DFT results

## Zr4CuIn3 (space group P4/mmm, #123)
rVV10 results
DOS near E_F (about ±0.2 eV): 0.641 states/eV per atom

## Pu4BiN3 (space group Pm-3m, #221)
PET-OMat-S (machine-learned potential) results
lowest optical-branch frequency at the BZ center (negative for an imaginary mode): -169.7 cm⁻¹

## MnInAsSe (space group R3m, #160)
r²SCAN results
remark: not the ground state
magnetic moment: 1.2 μB/atom

## KRuBi2O6 (space group R3, #146)
TM results
remark: doubtful
atomic volume: 15 A^3/atom

## selenium dioxide (space group I4_1/amd, #141)
optB88-vdW results
E_f: -0.2 eV atom⁻¹
measured: SeO2 (P42/mbc): formation enthalpy = -230 kJ/mol (298 K)

## TaWS2Te2 (space group P3m1, #156)
r2SCAN-L results
remark: doubtful: it includes the strain energy of another functional's geometry
E_f: -0.5 eV atom⁻¹

## FeHf2Si2 (space group Immm, #71)
GGA-PBEsol results
atomic volume: 15 A^3/atom

## MgMnRu2 (space group R-3m, #166), +3% (0001) biaxial strain, out-of-plane dimension fixed
r²SCAN results
DOS near E_F (about ±0.4 eV): 1.074 states/eV per atom
largest on-site spin moment: 3.391 μB
strain energy E_s: 28.70 meV/atom
mean in-plane stress σ_∥ (positive = tensile): 10.16 GPa

## Mg2SiGeO6 (space group P1, #1)
r²SCAN results
electron band mass: 0.44 m_0

## alpha-Ta2C (space group P-3m1)
HSEsol results
atomic volume: 14 A^3/atom
measured: volume = 13.77 Å³/atom (293 K, diffraction)

## PtTa2S4Se2 (space group C2/m)
rev-vdW-DF2 results
DOS near E_F (about ±0.2 eV): 0.154 states/eV per atom

## MgLi2SiS4 (space group C2, #5)
r²SCAN results
atomic volume: 20 A^3/atom

## AgNaIn2Te4 (space group Pmm2)
PET-OMAD-S (machine-learned potential) results
energy relative to the ordered I-42m structure: -5.114 meV/atom

## C16H4Cl4N4 (space group P-1), +0.5% biaxial strain in the (010) plane
GW (G0W0@HSE06) results
calculated direct band gap: 3.370 eV

## Ce2IrGe (space group P2_1/m, #11), at the lattice parameters of La2IrGe
GGA-PBEsol results
magnetic moment: 0.2 μB/atom

## Pd4Ag5 (space group Immm, #71), +1.5% equibiaxial strain in (100)
HSE06 results
atomic volume: 17 A^3/atom